DFT results

* CsNbB2O6 [Pmn21]: revPBE calculated E<sub>g</sub> (direct) 3.99 eV
* Eu3Sb4S9 [Pnma]: r2SCAN+rVV10 unit cell dimension a 16.252 Å, lattice parameter b 3.993 Å, cell length c 23.639 Å; vs observed: a = 16.495, b = 4.031, c = 23.843 Å (diffraction, on the paper's own axes)
* orthorhombic EuMnO<sub>3</sub>: DFT (LDA) enthalpy of formation -2.75 eV per atom
* Re<sub>3</sub>B (rhenium boride) [Cmcm]: BLYP unit cell dimension a 2.932 Å, lattice parameter b 9.513 Å, cell length c 7.463 Å; vs observed: a = 2.89, b = 9.313, c = 7.258 Å (diffraction, on the paper's own axes)